Calculated properties

crystal, space group, system, theory, remark, result, observed
VB2, P6/mmm, in the TaB2 lattice, PBE, -, D(E) averaged from about 0.2 eV below to about 0.2 eV above E_F 0.628 states/eV per atom; average electron speed at the Fermi level 3.657 10⁵ m/s, -
LaAl6, Pm-3m, -, WC, "doubtful: the average over energy may be far from the value at the Fermi level itself, and can even change the other way", D(E) averaged from about 0.2 eV below to about 0.2 eV above E_F 0.930 states/eV per atom, -
NiAs-type PtSb, P63/mmc, -, LDA, -, D(E) averaged from about 0.2 eV below to about 0.2 eV above E_F 0.443 states/eV per atom; average electron speed at the Fermi level 7.846 10⁵ m/s, -
body-centered cubic Na, -, -, PBE, -, D(E) averaged from about 0.2 eV below to about 0.2 eV above E_F 0.457 states/eV per atom; average electron speed at the Fermi level 10.74 10⁵ m/s; intraband plasma frequency ω_p (isotropic average) 6.050 eV; orientation-averaged ρλ product 13.93 10⁻¹⁶ Ω m², "plasma energy = 5.91 eV (from optical plasma edge, core polarisation neglected)"
famatinite Cu3SbS4, I-42m, -, PBEsol, -, D(E) averaged from about 0.2 eV below to about 0.2 eV above E_F 0.265 states/eV per atom, -
GaInSb2, C222, -, PBE+rVV10L, -, D(E) averaged from about 0.2 eV below to about 0.2 eV above E_F 0.397 states/eV per atom; average electron speed at the Fermi level 10.57 10⁵ m/s, -
Ag2CuIn, I-4m2, -, PBE+D3, -, D(E) averaged from about 0.2 eV below to about 0.2 eV above E_F 0.285 states/eV per atom, -
SrIr2, Fd-3m, (001) in-plane biaxial strain of +1.5%, rVV10, -, D(E) averaged from about 0.2 eV below to about 0.2 eV above E_F 1.024 states/eV per atom, -
A15 V3Ir, Pm-3n, -, PBEsol, -, D(E) averaged from about 0.2 eV below to about 0.2 eV above E_F 0.718 states/eV per atom; Hill-averaged shear modulus G_H 132.0 GPa; VRH-averaged elastic modulus E 338.8 GPa; elastic tensor component C11 486.5 GPa; elastic tensor component C12 148.1 GPa; elastic tensor component C44 111.7 GPa, -
omega-phase Ti, -, (0001) in-plane biaxial strain of -0.5%, PBEsol, -, D(E) averaged from about 0.2 eV below to about 0.2 eV above E_F 0.957 states/eV per atom; average electron speed at the Fermi level 2.414 10⁵ m/s; intraband plasma frequency ω_p (isotropic average) 3.360 eV; intraband plasma frequency ω_p (E ∥ ab) 3.396 eV; free-carrier plasma energy in the c direction 3.287 eV; orientation-averaged ρλ product 13.35 10⁻¹⁶ Ω m², unstrained Ti (P63/mmc): plasma energy = 2.52 eV (Drude fit by eye to infrared optical constants)
CaGe, Cmcm, -, PBEsol+SOC, -, D(E) averaged from about 0.2 eV below to about 0.2 eV above E_F 0.442 states/eV per atom, -
NiSi2, Fm-3m, -0.75% uniaxial strain along [001], PBE, -, D(E) averaged from about 0.2 eV below to about 0.2 eV above E_F 0.298 states/eV per atom; average electron speed at the Fermi level 6.877 10⁵ m/s; intraband plasma frequency ω_p (isotropic average) 5.635 eV; intraband plasma frequency ω_p (E ∥ ab) 5.658 eV; free-carrier plasma energy in the c direction 5.590 eV; orientation-averaged ρλ product 12.62 10⁻¹⁶ Ω m², unstrained NiSi2 (Fm-3m): plasma energy = 4.6 eV (Drude fit to optical constants)
B2 LuAu, Pm-3m, (001) in-plane biaxial strain of +3%, PBEsol, -, D(E) averaged from about 0.2 eV below to about 0.2 eV above E_F 0.486 states/eV per atom; average electron speed at the Fermi level 6.994 10⁵ m/s; intraband plasma frequency ω_p (isotropic average) 5.802 eV; intraband plasma frequency ω_p (E ∥ ab) 5.888 eV; free-carrier plasma energy in the c direction 5.624 eV; orientation-averaged ρλ product 11.71 10⁻¹⁶ Ω m², -
Ru2Al3, I4/mmm, -, PBEsol, -, D(E) averaged from about 0.2 eV below to about 0.2 eV above E_F 0.274 states/eV per atom; intraband plasma frequency ω_p (isotropic average) 4.329 eV; intraband plasma frequency ω_p (E ∥ ab) 4.851 eV; free-carrier plasma energy in the c direction 3.026 eV; orientation-averaged ρλ product 16.69 10⁻¹⁶ Ω m²; basal-plane ρλ 13.64 10⁻¹⁶ Ω m², -
LaNi2B2C, I4/mmm, -, PBE, -, D(E) averaged from about 0.2 eV below to about 0.2 eV above E_F 0.388 states/eV per atom, -
InGaAsSb, P4mm, -, r²SCAN, -, D(E) averaged from about 0.2 eV below to about 0.2 eV above E_F 0.337 states/eV per atom; average electron speed at the Fermi level 8.551 10⁵ m/s, -
B3AlP4, P3m1, -, PBEsol, -, D(E) averaged from about 0.2 eV below to about 0.2 eV above E_F 0.138 states/eV per atom; Hill-averaged shear modulus G_H 89.04 GPa; VRH-averaged elastic modulus E 216.4 GPa; elastic tensor component C11 231.3 GPa; elastic tensor component C12 53.62 GPa; elastic tensor component C13 56.61 GPa, -
ZrVC2, P4/mmm, -, PBEsol, -, D(E) averaged from about 0.2 eV below to about 0.2 eV above E_F 0.472 states/eV per atom; average electron speed at the Fermi level 4.040 10⁵ m/s; Hill-averaged shear modulus G_H 180.9 GPa; VRH-averaged elastic modulus E 439.9 GPa; elastic tensor component C11 487.6 GPa; elastic tensor component C12 169.2 GPa, -
L12 TiPd3, -, in the TiZn3 lattice, r²SCAN, doubtful, D(E) averaged from about 0.2 eV below to about 0.2 eV above E_F 0.310 states/eV per atom, -
NbTiN2, R3m, -, LDA, -, D(E) averaged from about 0.2 eV below to about 0.2 eV above E_F 0.537 states/eV per atom; average electron speed at the Fermi level 4.226 10⁵ m/s, -
rock-salt ScSb, Fm-3m, external pressure of 3 GPa, LDA, -, D(E) averaged from about 0.2 eV below to about 0.2 eV above E_F 0.183 states/eV per atom; average electron speed at the Fermi level 7.208 10⁵ m/s, -
RhCu, Pmmn, -, WC, -, D(E) averaged from about 0.2 eV below to about 0.2 eV above E_F 1.317 states/eV per atom; average electron speed at the Fermi level 2.413 10⁵ m/s, -
TaNbRu2, P4/mmm, -, rev-vdW-DF2, -, D(E) averaged from about 0.2 eV below to about 0.2 eV above E_F 0.896 states/eV per atom; average electron speed at the Fermi level 3.890 10⁵ m/s, -
InVNAs, P3m1, -, r²SCAN, doubtful, D(E) averaged from about 0.2 eV below to about 0.2 eV above E_F 0.804 states/eV per atom; average electron speed at the Fermi level 3.741 10⁵ m/s, -
gamma-CuTi-type TiAg, -, (001) in-plane biaxial strain of +1.5%, PBEsol, -, D(E) averaged from about 0.2 eV below to about 0.2 eV above E_F 0.431 states/eV per atom; intraband plasma frequency ω_p (isotropic average) 4.175 eV; intraband plasma frequency ω_p (E ∥ ab) 4.606 eV; free-carrier plasma energy in the c direction 3.139 eV; orientation-averaged ρλ product 19.33 10⁻¹⁶ Ω m²; basal-plane ρλ 16.72 10⁻¹⁶ Ω m², -
LaCo2B2, I4/mmm, "+3% [001] uniaxial strain, lateral dimensions fixed", PBEsol, -, D(E) averaged from about 0.2 eV below to about 0.2 eV above E_F 0.449 states/eV per atom; intraband plasma frequency ω_p (isotropic average) 3.827 eV; intraband plasma frequency ω_p (E ∥ ab) 3.588 eV; free-carrier plasma energy in the c direction 4.264 eV; orientation-averaged ρλ product 13.89 10⁻¹⁶ Ω m²; basal-plane ρλ 15.50 10⁻¹⁶ Ω m², -
rutile RuO2, -, under uniaxial strain of +1.5% in the [110] direction, r²SCAN, -, D(E) averaged from about 0.2 eV below to about 0.2 eV above E_F 0.508 states/eV per atom; intraband plasma frequency ω_p (isotropic average) 3.458 eV; orientation-averaged ρλ product 13.41 10⁻¹⁶ Ω m²; strain energy E_s 3.258 meV per atom; uniaxial stress σ (positive in tension) 6.649 GPa, "unstrained RuO2 (P42/mnm): plasma energy = 5.22 eV (Drude term of Drude-Lorentz fit, bulk)"
A15 Nb3Ga, Pm-3n, in the Nb3Sb lattice, SCAN, -, D(E) averaged from about 0.2 eV below to about 0.2 eV above E_F 1.485 states/eV per atom, -
ZrCu2In, Fm-3m, -, LDA, -, D(E) averaged from about 0.2 eV below to about 0.2 eV above E_F 0.318 states/eV per atom; average electron speed at the Fermi level 7.067 10⁵ m/s, -
RuAl, P-6m2, -, WC, -, D(E) averaged from about 0.2 eV below to about 0.2 eV above E_F 0.549 states/eV per atom; average electron speed at the Fermi level 6.075 10⁵ m/s; intraband plasma frequency ω_p (isotropic average) 7.245 eV; intraband plasma frequency ω_p (E ∥ ab) 5.217 eV; free-carrier plasma energy in the c direction 10.15 eV; orientation-averaged ρλ product 7.848 10⁻¹⁶ Ω m², -
RuNiSi2, P4/mmm, -, LDA, -, D(E) averaged from about 0.2 eV below to about 0.2 eV above E_F 0.346 states/eV per atom; average electron speed at the Fermi level 4.764 10⁵ m/s, -
CrB-type NbB, -, under uniaxial strain of -1% in the [010] direction, PBE, -, D(E) averaged from about 0.2 eV below to about 0.2 eV above E_F 0.230 states/eV per atom; average electron speed at the Fermi level 5.881 10⁵ m/s, -